Calculated properties

## CaZnPH (R-3m)
GGA-PBEsol results
a: 3.981 Å
c: 28.25 Å
density: 3.531 g/cm^3
mean nearest-neighbour distance: 2.115 Å

## Hg3PbTe4 (Amm2, orthorhombic)
r²SCAN results
mean atomic volume: 38.6 Å3/atom

## MoO5P (C2/c, monoclinic)
PBEsol+SOC results
maximum atom-resolved spin moment: 0.847 Bohr magnetons
max. abs. orbital moment on a single atom: 0.052 Bohr magnetons

## alpha-CF4 (C2/c)
HSE06+D3 results
remark: doubtful: two programs disagree under rVV10
mean atomic volume: 13.4 Å3/atom
experiment: volume 13.28 Å³/atom (diffraction)

## Ag2CaSn2Y (P-3m1, trigonal)
PET-MAD-S 1.6 (machine-learned potential) results
frequency of the lowest Γ-point optical mode (negative values denote imaginary frequencies): -53.49 1/cm

## CdCl3Li (C2/m, monoclinic)
vdW-DF3-opt1 results
theoretical smallest direct gap: 3.239 eV

## SrTiO3 (I4/m), +1% biaxial strain in the (001) plane
GGA-PBEsol results
mean atomic volume: 14.1 Å3/atom
experiment: unstrained SrTiO3 (Pm-3m): volume 11.91 Å³/atom (diffraction)

## MoO3Sr (Imma, orthorhombic)
DFT-LDA results
remark: doubtful
DOS within ~0.2 eV of EF: 0.384 states/eV per atom